First-principles data

F6InSc(10-10) surface (R-3), t_film = 8.1 Å by DFT (PBEsol) (remark: doubtful: the cells may differ in a second way, such as a distortion that only some of them made, so their differences needn't come from the stated change) => calculated smallest direct gap 3.943 eV
Ag2AlCu(1 0 0) surface (I-4m2), t_film = 3.8 Å by PET-OMat-S (machine-learned potential) => surface energy 1.00 J/m²
lead aluminate (Ama2) by revPBE (remark: doubtful: it includes the strain energy of another functional's geometry) => formation energy -2.38 eV per atom
YPtSb (F-43m), (110) surface, 9.2 Å film by r2SCAN meta-GGA => surface energy 1.24 J/m²
SiWN2 (P3m1), (11-20) surface, 7.2 Å film by DFT (PBE) => work function 4.66 eV
Ge2Sb4Se3Te5, neutral Te vacancy (site 1 of 5) in a sheet, 28-atom cell, from the pure elements by PET-OMAD-S (machine-learned potential) => formation energy 1.24 eV
ZnInAlO4 (R3m), (11-20) surface, 8.2 Å film by PBE+D3(BJ) => electron affinity 4.42 eV
SSeW, I-on-Se substitution in a sheet, 1/12 substitution by DFT (PBEsol) (remark: doubtful) => work function 4.27 eV
Cd2Se2SnTe(11-20) surface (P3m1), t_film = 4.2 Å by DFT (PBEsol) => electron affinity 3.42 eV
BrIPb (R3m), freestanding sheet, thickness 1 layer by rev-vdW-DF2 => mean distance to the nearest neighbour 3.123 Å, height between the outermost atoms 3.603 Å, lattice constant a 4.477 Å
IrPt(0 1 0) surface (Pmmn), t_film = 11.6 Å by DFT (PBE) => work function 5.58 eV
face-centered cubic cobalt(1 1 1) surface, t_film = 16.2 Å by r2SCAN meta-GGA => calculated band gap 0.00 eV; vs measured: bulk Co (A1, Fm-3m): band gap = 0 eV (metallic, no gap)
Ge5Si4Sn (Cm), Al-on-Si substitution (site 3 of 4), 1/12 substitution by DFT-LDA (remark: doubtful) => substitution energy 0.18 eV
NaNbO3 (R3c) by HSE06 hybrid DFT => calculated band gap 4.17 eV; vs measured: NaNbO3 (Pbcm): optical gap = 3.5 eV (at an unstated temperature, by electron energy-loss spectroscopy, on a polycrystal)
AgCuAl (P3m1), neutral Ag-on-Al antisite, 27-atom cell, from the pure elements by DFT-LDA (remark: doubtful: it includes the strain energy of another functional's geometry) => formation energy 0.32 eV
S3SeSnTi (P3m1), neutral Se on the S site (site 1 of 6), 36-atom simulation cell, with respect to the elemental phases by DFT-LDA (remark: doubtful: it includes the strain energy of another functional's geometry) => formation energy 0.43 eV